Calculated properties

LC-ωPBE run on BeZnSi₂P₄ (I4̄) finished: volume = 17.3 Å³ per atom
DFT-r2SCAN run on Zr₃AlC (Pm3̄m) finished: volume = 18.5 Å³ per atom
DFT-HSE06 run on KCdBiCl₆ (P312) finished: volume = 32.4 Å³ per atom
r2SCAN+SOC run on Ta₂Nb₂CN (P3m1) finished: volume = 13.7 Å³ per atom
DFT-PBEsol run on Mn₂Fe₄Al₃Sn₃ (Imm2) finished: volume = 16.1 Å³ per atom
DFT-PBEsol run on Ca₂Si₃O₈ (C2/m) finished: volume = 10.4 Å³ per atom
rigid-ion Morse (force field) run on Mg₅ZnO₆ (P4̄m2), at 6 GPa finished: volume = 14.1 Å³ per atom
WC run on ordered Mg₀.₅Zn₀.₅Hf (P4mm) finished: volume = 19.5 Å³ per atom
r2SCAN+SOC run on Ga₂InNSb₂ (Imm2) finished: volume = 23.5 Å³ per atom
DFT-r2SCAN run on AlCu (Cmcm) finished: volume = 13.3 Å³ per atom [measured: AlCu (C2/m): volume 14.03 Å³/atom (diffraction)]
PBEsol+D3 run on Rb₃NaAuICl₂ (Pm) finished: volume = 34.9 Å³ per atom
SevenNet-l3i5 (machine-learned potential) run on NbCoNiAl (F-43m), +1% uniaxial strain along [111] finished: volume = 13.3 Å³ per atom
r2SCAN+SOC run on IrCu (P4mm) finished: volume = 13.0 Å³ per atom
DFT-PBEsol run on Nb2WMo (P4/mmm) finished: volume = 16.4 Å³ per atom
DFT-r2SCAN run on A15 trichromium silicide, -2% isotropic strain within the (111) plane finished: volume = 10.9 Å³ per atom [measured: unstrained Cr3Si (Pm-3n): volume 11.81 Å³/atom (diffraction)]
PET-OMat-S (machine-learned potential) run on AgCuGa₂O₄ (P6̄m2), -2.4% isotropic strain within the (0001) plane finished: volume = 11.5 Å³ per atom
DFT-PBEsol run on IrRh₃ (P4/mmm) finished: volume = 13.6 Å³ per atom
PET-MAD-S 1.6+D3(BJ) (machine-learned potential) run on MgC2 (C2/m) finished: volume = 12.0 Å³ per atom
DFT-PBEsol run on NiGa2Se4 (I-4) finished: volume = 22.2 Å³ per atom
MACE-MPA-0 (machine-learned potential) run on Sr₆Ag₃Al₂Sn (C2) finished: volume = 33.5 Å³ per atom
DFT-PBEsol run on YRuGeSi₂ (Fmm2) finished: volume = 17.3 Å³ per atom
DFT-PBEsol run on Pb5SSe3Te (R3m) finished: volume = 28.8 Å³ per atom
BEEF-vdW run on antimony selenobromide (Cmc2₁) finished: volume = 33.4 Å³ per atom
DFT-PBEsol run on VIrCo (P63/mmc), -0.75% biaxial strain in the (0001) plane finished: volume = 12.0 Å³ per atom
DFT-r2SCAN run on Pt₂B (Fm3̄m) finished: volume = 12.9 Å³ per atom
DFT-r2SCAN run on AgZn2InSe4 (I-42m) finished: volume = 25.3 Å³ per atom
DFT (LDA) run on Y₂Cu₃Si (R3̄m) finished: volume = 15.8 Å³ per atom
DFT (LDA) run on VPd (Pmma) finished: volume = 13.3 Å³ per atom
DFT-PBEsol run on CsGeP (P3m1) finished: volume = 28.0 Å³ per atom
EAM (force field) run on Ti₂CuPd₅ (I4/mmm) finished: volume = 15.4 Å³ per atom
BEEF-vdW run on ordered ScTe₀.₅S₀.₅ (R3m), +1% isotropic strain within the (112̄0) plane finished: volume = 21.7 Å³ per atom
DFT (LDA) run on LaCu4In (F-43m) finished: volume = 15.9 Å³ per atom